## TiHfNiAu (P4mm)
r2SCAN meta-GGA results
ab-plane electron-phonon resistivity at 300 K: 18.04 μΩ-cm
phonon-induced electrical resistivity in the c direction at 300 K: 28.83 μΩ-cm
λ_e-ph: 0.285
electron mean free path λ (300 K): 6.696 nm

## Ni4Cu3 (R3), on the lattice of Pt4Cu3
DFT (PBEsol) results
lowest zone-centre optic mode frequency (negative when imaginary): 98.86 cm-1

## orthorhombic ordered In0.5Al0.5P0.75As0.25 (Amm2)
PET-OMat-S (machine-learned potential) results
lattice thermal conductivity at 300 K, averaged over x, y and z: 23.64 W m-1 K-1
Tr(κ_L)/3 at 300 K with zero isotopic mass variance: 23.70 W m-1 K-1

## AlGa2PO7 (Cm)
BLYP results
remark: doubtful: it includes the strain energy of another functional's geometry
energy of mixing ΔE_mix (reference states: Al3PO7 and Ga3PO7, both in space group R3m): 2.326 meV per atom

## cubic AsCs2F6K (Fm-3m)
DFT (PBEsol) results
lowest zone-centre optic mode frequency (negative when imaginary): 20.41 cm-1

## GeSi4C (Imm2)
vdW-DF3-opt1 results
mean atomic volume: 17.2 Å3/atom

## Nb3Ru4Cu (I4/mmm)
HSE12 results
calculated electronic band gap: 0.00 eV

## tetragonal ordered CdSn0.5Si0.5As2 (I-4)
r2SCAN meta-GGA results
heat of formation: -0.21 eV atom⁻¹

## monoclinic ordered Al1.5In0.5S3 (Cm), (001) in-plane biaxial strain of +3%
r2SCAN meta-GGA results
unit-cell parameter a: 12.96 angstrom
unit cell dimension b: 6.976 angstrom
c-axis lattice parameter: 7.002 angstrom
ρ: 2.400 g/cm3
mean nearest-neighbour distance: 2.268 angstrom
shortest Al–X distance (X in the first shell): 2.206 angstrom

## monoclinic Pb6SSe5 (C2/m)
r2SCAN meta-GGA results
lowest zone-centre optic mode frequency (negative when imaginary): 13.50 cm-1

## Cs2CaMgAs2 (P-4m2)
HISS results
mean atomic volume: 33.8 Å3/atom

## orthorhombic ordered Ga0.75Al0.25As0.25Sb0.25P0.5 (Pmm2)
r2SCAN meta-GGA results
maximum phonon frequency at Γ (simulation cell): 403.4 cm-1
energy of mixing ΔE_mix (reference states: Ga3AlAsSb3 and Ga3AlAsP3, both in space group Pmm2): 29.98 meV per atom

## LaPdSi (P-6m2), +2.4% uniaxial strain along [1-100]
PET-MAD-S 1.6 (machine-learned potential) results
energy relative to the unstrained structure: 2.858 meV per atom
uniaxial tensile stress (negative in compression): 1.752 GPa

## monoclinic ordered Au2Sn0.5Si0.5S3 (Cm)
r2SCAN meta-GGA results
lowest zone-centre optic mode frequency (negative when imaginary): 32.04 cm-1

## WAl5 (R32)
AM05 results
heat of formation: -0.15 eV atom⁻¹

## CrB-type VB (Cmcm)
DFT-LDA results
mean atomic volume: 8.7 Å3/atom
expt.: volume 9.16 Å³/atom (295 K, diffraction)

## cubic CuLi3 (Fm-3m)
r2SCAN meta-GGA results
heat of formation: 0.06 eV atom⁻¹

## tetragonal LaNb2O6Sr (I-42m)
MACE-MPA-0 (machine-learned potential) results
heat of formation: -2.92 eV atom⁻¹

## cubic BaIn2Mg (Fm-3m)
r²SCAN+D3(BJ) results
calculated electronic band gap: 0.00 eV

## orthorhombic Br5ClKV (Imm2)
DFT (PBEsol) results
maximum phonon frequency at Γ (simulation cell): 320.7 cm-1

## tetragonal Ga4Mn3ReSi4 (I4mm)
DFT (PBEsol) results
mean atomic volume: 12.5 Å3/atom

## AlS (Pnnm)
DFT (PBEsol) results
mean atomic volume: 22.6 Å3/atom

## ScAs3Se6 (R3m)
vdW-DF-cx results
calculated electronic band gap: 0.56 eV

## SnGeO4 (Cmmm), +3% biaxial strain in the (001) plane, other dimensions held
evGW@r²SCAN results
calculated direct band gap: 2.934 eV